{"compound": "BiInGa2O6", "space_group": "R3", "method": "r2SCAN", "conduction-band effective mass [m_e]": 0.62}
{"compound": "NaAgTaNbO6", "space_group": "R3", "method": "PBEsol", "ΔEf [eV/atom]": -2.3}
{"compound": "AlFeCo2", "space_group": "Fm-3m", "method": "WC", "⟨vF⟩ [10⁵ m/s]": 6.185, "maximum site-projected spin moment [μB]": 2.758, "experimental value": "CoFe0.5Al0.5 (Pm-3m): ordered moment = 2.68 μB (film, 10 nm, for Fe, 300 K, XMCD sum rules)"}
{"compound": "TiHf2O6", "space_group": "Immm", "system": "under 8 GPa", "method": "r²SCAN0", "theoretical direct band gap [eV]": 4.409}
{"compound": "rhombohedral germanium monoselenide", "space_group": "R3m", "method": "PBEsol", "lattice constant a [Å]": 3.916, "lattice parameter c [Å]": 9.817, "mass per unit volume [g/cm^3]": 5.792, "mean NN distance [Å]": 2.670, "shortest Ge nearest-neighbor distance [Å]": 2.670, "experimental value": "c = 10.01 Å (powder XRD); GeSe (orthorhombic, Pnma): density = 5.52 g/cm³"}
{"compound": "alpha-zinc thioaluminate", "system": "[110] axis strained uniaxially by +1.6%", "method": "PBE", "average volume per atom [Å³/atom]": 18, "experimental value": "unstrained ZnAl2S4 (Fd-3m): volume = 17.88 Å³/atom (diffraction)"}
{"compound": "face-centered cubic ruthenium metal", "method": "MS2", "near-Fermi-level density of states (DOS, window half-width ≈ 0.2 eV) [states/eV per atom]": 1.013, "⟨vF⟩ [10⁵ m/s]": 7.103}
{"compound": "LaYO3 (lanthanum yttrium oxide)", "space_group": "C2/m", "system": "-2% (001) biaxial strain", "method": "mBJ", "conduction-band effective mass [m_e]": 2.38}